Calculated properties

Crystal	Space group	Case	Theory	Remark	Result	experiment
Ca$_2$Pd$_2$Au$_3$(001)	C2/m, monoclinic	6.4 Å film	r2SCAN	-	E$_{surf}$ 1.2 J/m²	-
Ta$_5$W$_4$	I4/mmm, tetragonal	-	EAM (force field)	-	frequency of the lowest Γ-point optical mode (negative values denote imaginary frequencies) 75.41 1/cm	-
AgBC$_4$N$_4$	P$\bar{4}$3m, cubic	Au atom occupying a B lattice site (Au$_\text{B}$), 1 in 4	r2SCAN	-	substitutional energy 3.3 eV	-
Na3Sr3P2Sb	P31m	C substituting for P, 1 in 6	PBEsol	-	theoretical largest E$_g$ near the Fermi energy 0.586 eV; theoretical occupied-unoccupied gap 0.000 eV	-
ordered InP$_{0.125}$As$_{0.875}$	Pm, monoclinic	neutral P antisite on the As site (P$_\text{As}$) (site 2 of 7), 32-atom cell, from the pure elements	r2SCAN	-	E$_{form}$ 0.1 eV	-
TiV$_3$(100)	P4/nmm, tetragonal	8.9 Å film	r2SCAN+rVV10	-	E$_{surf}$ 2.6 J/m²	-
Ni4Au2Sn7	C2/m	(100) surface, 19.7 Å film	PBEsol	-	E$_{vac}$ − E$_F$ 4.5 eV	-
V2O5	Fdd2	-	evGW0@PBEsol	-	theoretical largest E$_g$ near the Fermi energy 5.819 eV; theoretical occupied-unoccupied gap 5.819 eV	V2O5 (Pmmn): band gap 2.17 eV
Ti$_2$W	P2$_1$/m, monoclinic	-	r2SCAN+SOC	-	electronic DOS in a window of about ±0.2 eV centered on the Fermi energy 1.308 states/eV per atom	-
AuCu5	Cmmm	(100) surface, 11.0 Å film	HSE06	doubtful: it includes the strain energy of another functional's geometry	E$_{surf}$ 1.3 J/m²	-
CaPt$_2$AlSi(100)	P4/nmm, tetragonal	12.4 Å film	HSE12	doubtful: it includes the strain energy of another functional's geometry	E$_{surf}$ 1.1 J/m²	-
HfSn$_3$S$_4$Se$_4$	P3m1, trigonal	neutral missing Sn atom (v$_\text{Sn}$) (site 2 of 3), 36-atom cell	LDA	-	theoretical largest E$_g$ near the Fermi energy 0.479 eV; theoretical occupied-unoccupied gap 0.479 eV	-
Cu$_2$Al$_3$	P$\bar{3}$m1, trigonal	Ge atom occupying an Al lattice site (Ge$_\text{Al}$) (6-fold site), 1 in 18	r2SCAN	-	electronic DOS in a window of about ±0.4 eV centered on the Fermi energy 0.246 states/eV per atom	-
MgPtAs(110)	F$\bar{4}$3m, cubic	6.4 Å film	PET-OMat-S (machine-learned potential)	-	E$_{surf}$ 0.9 J/m²	-
Ag$_6$GeSO$_8$	I4$_1$/amd, tetragonal	-	HSE06	-	theoretical energy gap 0.8 eV	-
NiWO$_4$	P2/c, monoclinic	In atom occupying a Ni lattice site (In$_\text{Ni}$), 1 in 4	HSE06	not the ground state	theoretical largest E$_g$ near the Fermi energy 3.278 eV; theoretical occupied-unoccupied gap 0.000 eV; total magnetization of the cell 5 μ_B; max. atomic spin moment m$_s$ 1.692 μ_B	NiWO4 (P2/c): optical gap 3.0 eV (from a Tauc plot that assumes an indirect gap, at room temperature, by optical absorption, on a platelet of compacted powder)
ScHf4Zn5	P4/mmm	(110) surface, 9.2 Å film	HSE06	-	E$_{vac}$ − E$_F$ 4.2 eV	-
Hf$_3$Nb$_2$C$_3$N$_2$	-	(110)-oriented slab, about 9 Å thick (on the ordered crystal's own axes), with Ge for the outermost C	r2SCAN	-	E$_{vac}$ − E$_F$ 4.5 eV	-
Nb$_4$MoS$_{10}$	R3m, rhombohedral	neutral missing Nb atom (v$_\text{Nb}$) (site 4 of 4), 45-atom cell	rev-vdW-DF2	-	electronic DOS in a window of about ±0.4 eV centered on the Fermi energy 0.492 states/eV per atom	-
Zr$_2$Ni$_2$Sb(100)	P4/mbm, tetragonal	10.2 Å film	AM05	doubtful: it includes the strain energy of another functional's geometry	E$_{surf}$ 2.0 J/m²	-
Ti$_4$AlSiC$_2$(11$\bar{2}$0)	P$\bar{6}$m2, hexagonal	7.6 Å film	HSE12	-	E$_{vac}$ − E$_F$ 3.2 eV	-
WSeTe	Pmmn, orthorhombic	neutral Se antisite on the Te site (Se$_\text{Te}$), 24-atom cell	rev-vdW-DF2	-	theoretical largest E$_g$ near the Fermi energy 0.822 eV; theoretical occupied-unoccupied gap 0.822 eV	-
NiAgCu$_2$	R3m, rhombohedral	-	EAM (force field)	-	G$_{VRH}$ 28.22 GPa; polycrystalline Young's modulus (Hill) 78.35 GPa; stiffness matrix element C11 159.3 GPa; stiffness matrix element C12 92.82 GPa; stiffness matrix element C13 86.41 GPa; stiffness matrix element C33 208.3 GPa	-
La$_2$Pt$_4$AlGe$_3$	P$\bar{4}$m2, tetragonal	Ba atom occupying a La lattice site (Ba$_\text{La}$), 1 in 8	vdW-DF3-opt1	-	electronic DOS in a window of about ±0.4 eV centered on the Fermi energy 0.557 states/eV per atom	-